First-principles data

SrTeO4 (I41/a), neutral Te vacancy, 24-atom cell
functional: HSE06
calculated largest energy gap near the Fermi level: 2.305 eV
calculated ε(lowest unoccupied) − ε(highest occupied): 2.305 eV
M_tot per cell: 6 μ_B

2H-SiC (P63mc), S substituting for C, 1 in 18
functional: GFN1-xTB (tight binding)
calculated largest energy gap near the Fermi level: 2.146 eV
calculated ε(lowest unoccupied) − ε(highest occupied): 0.000 eV
lab value: undoped SiC (2H, P63mc): band gap 3.3 eV

trigonal AlSc5N6 (P-3m1), neutral interstitial O atom (O(i)), 48-atom simulation cell
functional: DSH
calculated largest energy gap near the Fermi level: 1.331 eV
calculated ε(lowest unoccupied) − ε(highest occupied): 1.331 eV

trigonal Ga6In2Se7S (P3m1), neutral vacant Se site (Va(Se)) (site 3 of 7), 48-atom simulation cell
functional: HSE06+D3(BJ)
calculated largest energy gap near the Fermi level: 0.986 eV
calculated ε(lowest unoccupied) − ε(highest occupied): 0.986 eV

trigonal GaIn7Se8 (P3m1)
functional: r2SCANh
calculated largest energy gap near the Fermi level: 1.223 eV
calculated ε(lowest unoccupied) − ε(highest occupied): 1.223 eV

monoclinic SnPbSSe (Cm), Te substitutional on Se (Te(Se)) (next to 2 Pb and 3 Sn), sublattice concentration 1/6
functional: GW (G₀W₀@r2SCAN)
calculated largest energy gap near the Fermi level: 1.008 eV
calculated ε(lowest unoccupied) − ε(highest occupied): 1.008 eV

La2GeBr2 (P-3m1), neutral Br-on-La antisite, 35-atom cell
functional: evGW0@PBEsol
calculated largest energy gap near the Fermi level: 0.567 eV
calculated ε(lowest unoccupied) − ε(highest occupied): 0.567 eV

Ga4B3P7 (Cm), neutral P vacancy (site 2 of 7), 42-atom cell
functional: HSE06
calculated largest energy gap near the Fermi level: 0.249 eV
calculated ε(lowest unoccupied) − ε(highest occupied): 0.148 eV
M_tot per cell: 1 μ_B
highest spin moment of any atom: 0.255 μ_B

hexagonal Mo3Mg2O8 (P63mc)
functional: DD-r2SCANH
remark: doubtful: a label or description may not fit the structure that was computed
calculated largest energy gap near the Fermi level: 2.045 eV
calculated ε(lowest unoccupied) − ε(highest occupied): 2.045 eV

Hf3S5Te (P31m), neutral S vacancy (site 1 of 2), 27-atom cell
functional: r2SCAN+D3(BJ)
calculated largest energy gap near the Fermi level: 1.309 eV
calculated ε(lowest unoccupied) − ε(highest occupied): 0.000 eV

La2LuScO6 (P-6m2), S substituting for O (next to 3 Lu), 1 in 24
functional: DD-r2SCANH
calculated largest energy gap near the Fermi level: 4.979 eV
calculated ε(lowest unoccupied) − ε(highest occupied): 4.979 eV

orthorhombic Al2Ru (Fddd)
functional: r2SCAN0
calculated largest energy gap near the Fermi level: 1.306 eV
calculated ε(lowest unoccupied) − ε(highest occupied): 1.306 eV
lab value: band gap 0.3 eV (polycrystal, 95% dense, Arrhenius fit of resistivity above 500 K)